DFT results

Compound  Symmetry  System  Theory  Result  experiment
Ir7Ga  Fm-3m  -  r²SCAN  cell length a 7.683 angstrom; density 20.73 g/cc; ⟨dNN⟩ 2.716 angstrom  -
Y3Lu3Ta2O14  C2  -  r²SCAN  cell length a 10.42 angstrom; b-axis length 7.475 angstrom; lattice constant c 7.383 angstrom; density 7.953 g/cc; ⟨dNN⟩ 2.085 angstrom; β (conventional cell) 90.04 deg  -
La₃Ni₂N₆  #139  -  r²SCAN  cell length a 3.810 angstrom; lattice constant c 20.18 angstrom; density 7.005 g/cc; ⟨dNN⟩ 2.063 angstrom; shortest La–neighbor distance in the first coordination shell 2.461 angstrom; longest La–neighbour distance in the first coordination sphere 2.713 angstrom  -
A15 Nb₃Si  -  +2.4% (111) biaxial strain  r²SCAN  cell length a 5.138 angstrom; density 7.525 g/cc; ⟨dNN⟩ 2.641 angstrom; shortest Nb–neighbor distance in the first coordination shell 2.569 angstrom; longest Nb–neighbour distance in the first coordination sphere 3.243 angstrom; strain along the (111) plane normal -2.367 %  unstrained Nb3Si (A15, Pm-3n): a = 5.12 Å (metastable, made by explosive compression); unstrained Nb3Si (Ni3P type): density 7.3 g/cm³
NbPd₆Cu  #38  +1% (010) biaxial strain  r²SCAN  cell length a 7.818 angstrom; b-axis length 5.479 angstrom; lattice constant c 16.73 angstrom; density 11.05 g/cc; ⟨dNN⟩ 2.721 angstrom; shortest Pd–neighbor distance in the first coordination shell 2.684 angstrom  -
Y3NiZn2Al3  P-62m  +2% uniaxial strain along [0001]  r²SCAN  cell length a 6.927 angstrom; lattice constant c 4.226 angstrom; density 5.079 g/cc; ⟨dNN⟩ 2.718 angstrom; shortest Zn–neighbor distance in the first coordination shell 2.747 angstrom; longest Zn–neighbour distance in the first coordination sphere 2.983 angstrom  -
In2AlP2As  P3m1  -1.6% biaxial strain in the (0001) plane  HSE  cell length a 4.046 angstrom; lattice constant c 20.41 angstrom; density 4.517 g/cc; ⟨dNN⟩ 2.471 angstrom; shortest P–neighbor distance in the first coordination shell 2.356 angstrom; longest P–neighbour distance in the first coordination sphere 2.559 angstrom  -
AgAu2Pb  Cmc21  -2.25% biaxial strain in the (100) plane  GGA-PBEsol  cell length a 3.504 angstrom; b-axis length 10.66 angstrom; lattice constant c 8.652 angstrom; density 14.58 g/cc; ⟨dNN⟩ 2.811 angstrom; shortest Ag–neighbor distance in the first coordination shell 2.783 angstrom  -
Nb₂Co₂GeSi  #26  under an applied pressure of 16 GPa  r²SCAN  cell length a 3.600 angstrom; b-axis length 6.923 angstrom; lattice constant c 6.131 angstrom; density 8.789 g/cc; ⟨dNN⟩ 2.359 angstrom; shortest Nb–neighbor distance in the first coordination shell 2.575 angstrom  -
anhydrous copper nitroprusside (FeCuC₅N₆O)  -  -0.8% (110) biaxial strain  r²SCAN  cell length a 7.066 angstrom; lattice constant c 10.80 angstrom; density 1.721 g/cc; ⟨dNN⟩ 1.247 angstrom; shortest Fe–neighbor distance in the first coordination shell 1.648 angstrom; longest Fe–neighbour distance in the first coordination sphere 1.648 angstrom  -
Ag₄TeO₅  #87  -  r²SCAN  cell length a 8.396 angstrom; lattice constant c 3.895 angstrom; density 7.730 g/cc; ⟨dNN⟩ 2.084 angstrom  -
BaTi₂AlO₆  #8  ε_[001] = +1%, uniaxial  r²SCAN  cell length a 9.165 angstrom; b-axis length 5.600 angstrom; lattice constant c 5.364 angstrom; density 5.277 g/cc; ⟨dNN⟩ 1.983 angstrom; shortest Ba–neighbor distance in the first coordination shell 2.449 angstrom  -
C₂₂H₁₀Cl₄N₂  #2  under an applied pressure of 4 GPa  r2SCAN+D3(BJ)  cell length a 6.635 angstrom; b-axis length 8.152 angstrom; lattice constant c 8.332 angstrom; density 1.915 g/cc; ⟨dNN⟩ 1.234 angstrom; shortest H–neighbor distance in the first coordination shell 1.079 angstrom  -
CsScH₂P₂O₈  #14  ε_[100] = +4.5%, uniaxial  r²SCAN  cell length a 5.617 angstrom; b-axis length 9.074 angstrom; lattice constant c 14.54 angstrom; density 3.325 g/cc; ⟨dNN⟩ 1.517 angstrom; shortest P–neighbor distance in the first coordination shell 1.517 angstrom  CsScH2P2O8 (P21/c): a = 5.364, b = 9.16, c = 14.705 Å (single crystal, 295 K, single-crystal X-ray diffraction, on the paper's own axes)
MgCd₂Zn₃Te₆  #8  -0.75% (010) biaxial strain  r²SCAN  cell length a 14.80 angstrom; b-axis length 4.489 angstrom; lattice constant c 12.54 angstrom; density 5.353 g/cc; ⟨dNN⟩ 2.683 angstrom; shortest Mg–neighbor distance in the first coordination shell 2.738 angstrom  -
Mg₂RhIn  #63  -  r²SCAN  cell length a 5.846 angstrom; b-axis length 10.27 angstrom; lattice constant c 4.702 angstrom; density 6.266 g/cc; ⟨dNN⟩ 2.819 angstrom; shortest Mg–neighbor distance in the first coordination shell 2.780 angstrom  -
Fe₂Mn₃Pt₂Ni  #25  +1.5% (001) biaxial strain  GGA-PBEsol  cell length a 2.932 angstrom; b-axis length 5.789 angstrom; lattice constant c 5.816 angstrom; density 12.20 g/cc; ⟨dNN⟩ 2.468 angstrom; shortest Pt–neighbor distance in the first coordination shell 2.597 angstrom  -
NiPtCuAl₃  #25  -  r²SCAN  cell length a 4.206 angstrom; b-axis length 4.212 angstrom; lattice constant c 5.400 angstrom; density 6.913 g/cc; ⟨dNN⟩ 2.464 angstrom  -
Pt₄Cu₃Al  #139  +2% (001) biaxial strain  r²SCAN  cell length a 4.063 angstrom; lattice constant c 13.26 angstrom; density 15.15 g/cc; ⟨dNN⟩ 2.611 angstrom; shortest Cu–neighbor distance in the first coordination shell 2.606 angstrom; longest Cu–neighbour distance in the first coordination sphere 2.873 angstrom  -
Ga₄Al₄Te₃SeS₄  #156  ε_[112̄0] = -1.5%, uniaxial  HSE06+D3  cell length a 7.575 angstrom; lattice constant c 8.364 angstrom; density 3.941 g/cc; ⟨dNN⟩ 2.428 angstrom; shortest Te–neighbor distance in the first coordination shell 2.588 angstrom; longest Te–neighbour distance in the first coordination sphere 2.609 angstrom  -
Sn₂S₃Se  #12  +2% (001) biaxial strain  r2SCAN+D3(BJ)  cell length a 16.46 angstrom; b-axis length 3.778 angstrom; lattice constant c 12.49 angstrom; density 4.600 g/cc; ⟨dNN⟩ 2.582 angstrom; shortest Sn–neighbor distance in the first coordination shell 2.542 angstrom  -
CdHg₂ZnTe₄  #82  -  GGA-PBEsol  cell length a 6.392 angstrom; lattice constant c 12.80 angstrom; density 6.919 g/cc; ⟨dNN⟩ 2.705 angstrom  -
Sn₂Si₄C₅Ge  #25  under an applied pressure of 10 GPa  r²SCAN  cell length a 3.251 angstrom; b-axis length 10.11 angstrom; lattice constant c 4.648 angstrom; density 5.245 g/cc; ⟨dNN⟩ 1.960 angstrom; shortest Ge–neighbor distance in the first coordination shell 2.225 angstrom  -
FeBr₄  #121  -  r2SCAN+D3(BJ)  cell length a 5.347 angstrom; lattice constant c 10.55 angstrom; density 4.133 g/cc; ⟨dNN⟩ 2.292 angstrom  -